Simulation summary

Cd7HgSe7Te (Cm) / HISS / calculated widest band gap in the vicinity of the Fermi level: 1.335 eV / calculated occupied-unoccupied gap: 1.335 eV
Ca1 Ge1 O5 Ti1 (#15), P at the O position (next to 1 Ge), sublattice concentration 1/20 / HISS / calculated widest band gap in the vicinity of the Fermi level: 2.515 eV / calculated occupied-unoccupied gap: 2.515 eV / net spin magnetisation per cell: 1 Bohr magnetons / maximum atom-resolved spin moment: 0.403 Bohr magnetons
double perovskite Ca2CoTeO6 / HSE06 hybrid DFT / calculated widest band gap in the vicinity of the Fermi level: 3.303 eV / calculated occupied-unoccupied gap: 3.303 eV / maximum atom-resolved spin moment: 2.698 Bohr magnetons; vs measured: ordered moment = 2.37 μB (for Co, 2.2 K, neutron powder diffraction)
ScBiSb2Se6, neutral Sb vacancy (3-fold site) in a sheet, 20-atom cell / HSE06 hybrid DFT / calculated widest band gap in the vicinity of the Fermi level: 1.151 eV / calculated occupied-unoccupied gap: 0.000 eV
gold cobalt sulfide (AuCoS2) (#194), Ir at the Co position, sublattice concentration 1/8 / DD-RSH-CAM / calculated widest band gap in the vicinity of the Fermi level: 1.810 eV / calculated occupied-unoccupied gap: 1.810 eV
Sn2PtSe6 (P-31m), neutral Pt-on-Sn antisite, 27-atom cell / HISS / calculated widest band gap in the vicinity of the Fermi level: 1.656 eV / calculated occupied-unoccupied gap: 1.656 eV
Sb2 Sn2 Te5 (#164), Ge at the Sb position, sublattice concentration 1/8 / HSE06 hybrid DFT / calculated widest band gap in the vicinity of the Fermi level: 0.431 eV / calculated occupied-unoccupied gap: 0.000 eV
LaSF (P4/nmm), Se substituting for S, 1 in 8 / PBEsol0 / calculated widest band gap in the vicinity of the Fermi level: 2.852 eV / calculated occupied-unoccupied gap: 2.852 eV; vs measured: undoped LaSF (P4/nmm): optical gap = 2.8 eV (at an unstated temperature)
cadmium mercury zinc telluride (CdHgZnTe3) (#156), neutral Te vacancy (site 1 of 6), supercell of 36 atoms / vdW-DF-cx / calculated widest band gap in the vicinity of the Fermi level: 0.217 eV / calculated occupied-unoccupied gap: 0.217 eV
MgZn6O7 (Imm2), neutral O vacancy (site 3 of 4), 28-atom cell / GGA-PBEsol / calculated widest band gap in the vicinity of the Fermi level: 1.154 eV / calculated occupied-unoccupied gap: 1.154 eV
monocalcium aluminate (CaAl2O4) (#11), P at the Al position (site 1 of 2), sublattice concentration 1/8 / HSE06 hybrid DFT / calculated widest band gap in the vicinity of the Fermi level: 4.286 eV / calculated occupied-unoccupied gap: 4.286 eV
As1 Ga2 In2 P3 (#8), Si at the In position (next to 1 As and 3 P), x_Si = 12.5% / HSE06 hybrid DFT / calculated widest band gap in the vicinity of the Fermi level: 1.198 eV / calculated occupied-unoccupied gap: 0.000 eV
F1 O3 Se1 Y1 (#14) / r2SCAN meta-GGA / calculated widest band gap in the vicinity of the Fermi level: 4.848 eV / calculated occupied-unoccupied gap: 4.848 eV
Ba4SiCl4 (C2/m), Cs substituting for Ba (next to 4 Cl and 2 Si), 1 in 12 / r2SCAN+D4 / calculated widest band gap in the vicinity of the Fermi level: 0.361 eV / calculated occupied-unoccupied gap: 0.000 eV
α-uranium(VI) oxide (#164) / HSE06 hybrid DFT / calculated widest band gap in the vicinity of the Fermi level: 3.071 eV / calculated occupied-unoccupied gap: 3.071 eV; vs measured: UO3 (P-3m1): band gap = 2.26 eV (film, UV-vis spectroscopy)
low cristobalite (silicon dioxide), Se at the Si position, sublattice concentration 1/8 / r2SCAN meta-GGA / calculated widest band gap in the vicinity of the Fermi level: 4.224 eV / calculated occupied-unoccupied gap: 4.224 eV; vs measured: undoped SiO2 (quartz, P3121): band gap = 9.0 eV (approximate)
Cd4 Hg2 S5 Te1 (#21) / GW (G0W0@r2SCAN) / calculated widest band gap in the vicinity of the Fermi level: 1.094 eV / calculated occupied-unoccupied gap: 1.094 eV
Ga4AlN3P2 (C2), Zn substituting for Ga (4-fold site), 1 in 12 / r2SCAN0 / calculated widest band gap in the vicinity of the Fermi level: 1.659 eV / calculated occupied-unoccupied gap: 1.491 eV / net spin magnetisation per cell: 1 Bohr magnetons / maximum atom-resolved spin moment: 0.312 Bohr magnetons
potassium silver zirconium selenide (KAg3ZrSe4) (#215) / ωB97X / calculated widest band gap in the vicinity of the Fermi level: 6.134 eV / calculated occupied-unoccupied gap: 6.134 eV
alpha-gallium(III) oxide (#167) / HSE06 hybrid DFT / calculated widest band gap in the vicinity of the Fermi level: 4.646 eV / calculated occupied-unoccupied gap: 4.646 eV; vs measured: band gap = 5.1 eV (α, corundum)
potassium lanthanum sulfide (KLaS2) (#166), Bi at the La position, sublattice concentration 1/7 / evGW@r2SCAN / calculated widest band gap in the vicinity of the Fermi level: 5.160 eV / calculated occupied-unoccupied gap: 5.160 eV; vs measured: KLaS2 (R-3m): band gap = 3.82 eV (doped, band edge in photoluminescence excitation)
Cd1 Pb1 Se1 Te1 (#160), S at the Te position, sublattice concentration 1/7 / HSE06 hybrid DFT / calculated widest band gap in the vicinity of the Fermi level: 1.990 eV / calculated occupied-unoccupied gap: 1.990 eV
copper cadmium aluminum telluride (CuCdAlTe3) (#8), Pb at the Cu position, sublattice concentration 1/6 / GAM / calculated widest band gap in the vicinity of the Fermi level: 0.566 eV / calculated occupied-unoccupied gap: 0.000 eV
C3 N6 Sc2 (#167), Ge at the C position, sublattice concentration 1/12 / DD-RSH-CAM / calculated widest band gap in the vicinity of the Fermi level: 5.185 eV / calculated occupied-unoccupied gap: 5.185 eV
Cd1 Hg2 Se1 Te2 (#5), Ga at the Hg position (next to 2 Se and 2 Te), sublattice concentration 1/10 / HSE06 hybrid DFT / calculated widest band gap in the vicinity of the Fermi level: 0.242 eV / calculated occupied-unoccupied gap: 0.000 eV
Ge3 Hf3 N8 (#5), Al at the Ge position (site 1 of 2), sublattice concentration 1/6 / AM05 / calculated widest band gap in the vicinity of the Fermi level: 1.885 eV / calculated occupied-unoccupied gap: 0.000 eV
S1 Te2 Zn3 (#186) / HSE06 hybrid DFT / calculated widest band gap in the vicinity of the Fermi level: 1.335 eV / calculated occupied-unoccupied gap: 1.335 eV
In3 P2 Sb1 (#4) / HSE06 hybrid DFT / calculated widest band gap in the vicinity of the Fermi level: 0.738 eV / calculated occupied-unoccupied gap: 0.738 eV
Sn3Pt2S8Se2 (P3m1), neutral S vacancy (site 4 of 8), 60-atom cell / HSE06+D3(BJ) / calculated widest band gap in the vicinity of the Fermi level: 0.711 eV / calculated occupied-unoccupied gap: 0.711 eV
Pt2 S1 Se3, Te at the Se position (site 2 of 2) in a sheet, sublattice concentration 1/12 / HSE06 hybrid DFT / calculated widest band gap in the vicinity of the Fermi level: 1.945 eV / calculated occupied-unoccupied gap: 1.945 eV
ScAl2GaO6 (R3), Ge substituting for Al (site 2 of 2), 1 in 8 / r2SCAN meta-GGA / calculated widest band gap in the vicinity of the Fermi level: 3.185 eV / calculated occupied-unoccupied gap: 0.358 eV
CaIrO3-type magnesium metagermanate, S at the O position (4-fold site), sublattice concentration 1/18 / GW (G0W0@r2SCAN) / calculated widest band gap in the vicinity of the Fermi level: 3.728 eV / calculated occupied-unoccupied gap: 3.728 eV; vs measured: undoped MgGeO3 (Pbca): optical gap = 5.68 eV (polycrystal, 295 K, diffuse reflectance)